AlB2-type MoB2, (11-20) slab, 10.6 Å thin film by PBEsol -> work function 5.3 eV
B27 TiSi, (001) slab, 10.0 Å thin film by PBEsol -> work function 4.1 eV
Cu2GeSe3 (Cc, No. 9), (010) slab, 11.8 Å thin film by PBEsol -> mean distance to the nearest neighbour 2.364 Å, distance between the film's outermost nuclei 10.28 Å, shortest distance between two atoms 2.325 Å
CuAl2-type CrSb2 (I4/mcm, No. 140), neutral Sb on the Cr site, 24-atom supercell, Cr-rich conditions by SevenNet-l3i5 (machine-learned potential) -> defect formation energy 1.0 eV
Pt3Te4S2 (R3) by r2SCAN (remark: doubtful: it includes the strain energy of another functional's geometry) -> energy of formation -0.4 eV per atom
orthorhombic perovskite SrHfO3 (Pnma, No. 62), Sc replacing Hf, 1 out of 8 by PBEsol -> substitution energy 2.9 eV
MoSeTe (R3m, No. 160) by HSE06@PBE -> calculated smallest direct gap 1.840 eV
Al2InGa3N6 (C2/m, No. 12) by PET-OMat-S (machine-learned potential) -> shear modulus (Hill average) 107.8 GPa, Young's modulus (Hill average) 274.4 GPa, highest zone-centre vibration of the computed cell 652.9 cm⁻¹, energy of mixing from InGaN2 and AlGaN2 in the R-3m structure 52.34 meV/atom, Poisson's ratio (Hill average) 0.272, longitudinal speed of sound in a polycrystal 7.312 km/s
Ti3Al5 (Pmmm) by PBEsol -> lattice constant a 3.882 Å, lattice constant b 3.998 Å, lattice constant c 8.055 Å
Ni2In3, film, in (0001) orientation,, thickness of about 11 Å, with substitution of the outermost In by Al by PBEsol+SOC -> calculated band gap 0.0 eV
diamond cubic Si, (110) slab, 17.4 Å layer with hydrogen surface passivation by r2SCAN -> electron affinity 3.7 eV
CoIr (P4/mmm) by PBEsol (remark: doubtful: the cell and its end members may not have kept one structure) -> energy of mixing from Ir and Co in the Fm-3m structure 13.95 meV/atom
ordered In0.5Ga0.5Sb (Cm, No. 8), (010) slab, 11.4 Å thin film by LDA (remark: doubtful) -> density of states within about 0.2 eV of the Fermi level 0.423 states/eV per atom
Cu2InAlO4 (P-3m1, No. 164), (10-10) slab, 10.6 Å thin film by MACE-MPA-0+D3(BJ) (machine-learned potential) -> surface energy 0.8 J/m²
ThNi2P2 (P4/nmm), Ba substituting for Th, 25% Ba by PBEsol -> density of states within about 0.4 eV of the Fermi level 0.409 states/eV per atom
ordered In0.5Ga0.5N (P3m1, No. 156), (11-20) slab, 6.7 Å thin film by PBEsol -> ionization potential 5.5 eV
RbKCl2 (R-3m), (11-20) surface, 11.3 Å film by rSCAN -> ionization potential 6.1 eV
BiSb3Se3Te3 (Pm, No. 6), two-dimensional structure, 3-layer-thick film by PBE+D3(BJ) -> cleavage energy 0.5 J/m²
Bi2TeSSe (Pm, No. 6) by optB88-vdW -> mean electron mass 0.15 electron masses
MoAl5 (P6322, No. 182), neutral Al vacancy (site 2 of 3), 48-atom supercell, Mo-rich conditions by r2SCAN (remark: doubtful) -> defect formation energy 1.7 eV
ordered Zr0.5Ti0.5Si (Pmn21, No. 31) by MS2 -> density of states within about 0.4 eV of the Fermi level 0.350 states/eV per atom
hcp Ru (P63/mmc), (10-10) surface, 4.7 Å film by EAM (force field) -> surface energy 2.9 J/m²
BaSrCoNiO5 (Pmmm, No. 47) by PBEsol -> density of states within about 0.4 eV of the Fermi level 0.700 states/eV per atom, spin polarisation near the Fermi level -78.77 %, largest spin moment on one atom 2.365 μB
Sb2AsPO8 (Pm) by PBE+D3(BJ) -> mean electron mass 0.78 electron masses
AlBAs2 (P-4m2) by HSE03 -> calculated band gap 1.2 eV
Cd6ZnS7 (P1, No. 1) by PBE0@PBE -> calculated widest gap near the Fermi level 2.898 eV, calculated gap between filled and empty levels 2.898 eV
TaW2MoN4 (P3m1), neutral Mo-on-W antisite (site 1 of 2), 32-atom cell, from the pure elements by r2SCAN+SOC (remark: doubtful: it includes the strain energy of another functional's geometry) -> defect formation energy -0.3 eV
3R-MoS2, two-dimensional structure, 3-layer-thick film by rev-vdW-DF2 (remark: doubtful) -> electron affinity 4.6 eV [measured: MoS2 (P63/mmc): electron affinity = 4 eV]
orthorhombic SrZrO3 (Pnma, No. 62), (001) slab, 8.6 Å thin film by r2SCAN -> surface energy 1.3 J/m²
rock-salt YbS (Fm-3m, No. 225) by PBE (remark: doubtful) -> lattice constant a 5.582 Å, density 7.833 g/cm³, mean distance to the nearest neighbour 2.791 Å, mean distance from S to its 6 nearest neighbours 2.791 Å [measured: a = 5.695 Å (polycrystal, 300 K, X-ray diffraction), density = 7.38 g/cm³]
NiSe2 (Pa-3, No. 205), B replacing Se, 1 out of 16 by PBE -> density of states within about 0.4 eV of the Fermi level 0.572 states/eV per atom
ordered CdS0.5Se0.5 (P4/nmm, No. 129), (100) slab, 8.0 Å thin film by PET-OMat-S (machine-learned potential) -> surface energy 0.2 J/m²